Calculated properties

When ScPb2TaO6 (Pmm2) (-3% uniaxial strain along [100]) is calculated with DFT-PBE (remark: doubtful), the hole effective mass mh* harmonically averaged over directions is 0.623 m_0.

We ran DFT-PBE on Ba3Mo2O7 (I4/mmm) (lattice parameters set to Ba3Zr2O7 values) and found that its D(E) averaged from about 0.4 eV below to about 0.4 eV above EF is 0.393 states/eV per atom.

We ran MACE-MPA-0 (machine-learned potential) on NaCa2Sb3O10 (P4/mmm) (remark: without LO-TO splitting) and found that its highest Γ-point phonon frequency is 854 cm-1.

We ran DFT-PBE on ScGaN2 (R3m) (lattice parameters set to ScInN2 values) and found that its average nearest-neighbor distance ⟨dNN⟩ is 2.107 Å and its mean Ga-site bond distance (CN = 4) is 2.129 Å.

We ran DFT (LDA) on C15 CaIr2 (Fd-3m) and found that its D(E) averaged from about 0.2 eV below to about 0.2 eV above EF is 1.015 states/eV per atom.

We ran GFN1-xTB (tight binding) on Bi3Te2Se (P3m1) and found that its bulk modulus is 64 GPa.

When B2 CoAl (Pm-3m) (+2% strain along [111], no Poisson relaxation) is calculated with DFT-PBE (remark: without LO-TO splitting), the highest Γ-point phonon frequency is 325 cm-1.

When Heusler LiAg2In (uniaxial strain ∥ [111]: +1%) is calculated with RPBE, the D(E) averaged from about 0.2 eV below to about 0.2 eV above EF is 0.281 states/eV per atom and the average vF is 12.35 10⁵ m/s.

We ran GFN1-xTB (tight binding) on a sheet of MoS2 (uniaxially strained by -1% along a shortest lattice vector) and found that its energy relative to the unstrained structure is 0.779 meV atom⁻¹ and its uniaxial stress as force per unit width (positive for tension) is -0.816 N/m.

When Ca2FeSbO6 (P21/m) (at a pressure of 3 GPa) is calculated with SevenNet-l3i5 (machine-learned potential) (remark: not the ground state), the mean atomic volume is 11.9 A^3/atom.

We ran CHGNet 0.3.0 (machine-learned potential) on Ga2O3 (R-3) and found that its mean atomic volume is 10.6 A^3/atom. In the lab, Ga2O3 (C2/m) shows a volume of 10.44 Å³/atom (273 K, diffraction).

When In2CTe (R3m) ((0001)-plane biaxial strain: -2%) is calculated with MACE-MPA-0 (machine-learned potential), the mean atomic volume is 24.4 A^3/atom.

When Ca2TiMnO6 (P4/mmm) is calculated with PET-OMat-S (machine-learned potential), the c44 is 95.05 GPa, the Voigt-Reuss-Hill Poisson ratio ν_VRH is 0.238, the vL (polycrystal) is 8.562 km/s, the transverse elastic wave velocity in the polycrystal is 5.017 km/s and the elastic-constant Debye temperature TD is 738.0 K.

When Pb2HfNbO6 (P4/mmm) is calculated with DFT (LDA), the mean atomic volume is 13.2 A^3/atom.

We ran DFT-PBE on CuAu-type InGaP2 and found that its wavenumber of the lowest-lying optical phonon at the Brillouin zone centre (negative if imaginary) is 80.57 cm-1.

We ran DFT (r2SCAN) on bcc Ag and found that its D(E) averaged from about 0.2 eV below to about 0.2 eV above EF is 0.271 states/eV per atom, its average vF is 14.44 10⁵ m/s, its c11 is 95.81 GPa, its c12 is 105.1 GPa and its c44 is 58.04 GPa.